{"formula": "Y4MnS7", "sg": "Cm", "xc": "DFT (r2SCAN)", "magnetic moment [μB/atom]": 0.00}
{"formula": "ordered Ge0.5Si0.5O2", "sg": "C2221, orthorhombic", "xc": "DFT (r2SCAN)", "calculated band-gap energy [eV]": 5.20}
{"formula": "SiTe2", "sg": "I-43m, cubic", "case": "(100) facet", "xc": "DFT (r2SCAN)", "γ_surf [J/m^2]": 0.26}
{"formula": "Ba2MgB6O12", "sg": "R-3, rhombohedral", "xc": "hybrid DFT (HSE06)", "calculated band-gap energy [eV]": 7.19, "experiment": "optical gap = 6.97 eV (single crystal, UV transmission cut-off)"}